SrMgSe4 (No. 23) was studied in DD-RSH-CAM, where its calculated smallest direct gap equals 2.917 eV.
AgCu2SbTe4 (No. 121) was studied in r²SCAN (remark: without LO-TO splitting), where its highest zone-center phonon frequency equals 172 cm⁻¹.
Within HISS, Ge3Si3C2 (Pmm2) is found to have a volume of 15.5 Å³ per atom.
BaY3 (No. 123) was studied in LAK (remark: doubtful: it includes the strain energy of another functional's geometry), where its formation energy equals 0.22 eV per atom.
Within DFT-LDA, AgCuGa2 (I4/mmm) is found to have a density of states within about 0.2 eV of the Fermi level of 0.325 states/eV per atom and a mean Fermi velocity of 10.74 10⁵ m/s.
Within SCAN+rVV10, GePbC3 (R-3m) is found to have a volume of 13.3 Å³ per atom.
Measurements on unstrained CoSi (B20 cubic, P213) find a highest zone-centre phonon of 423.4 cm⁻¹ (single crystal, 40 K, inelastic neutron scattering). Within MACE-MPA-0 (machine-learned potential), CoSi (Pnma) (+2.4% biaxial strain in the (001) plane) (remark: without LO-TO splitting) is found to have a highest zone-center phonon frequency of 362 cm⁻¹.
Ca2AgAl7 (No. 99) was studied in r²SCAN, where its resistivity at 300 K equals 14.5 μΩ cm.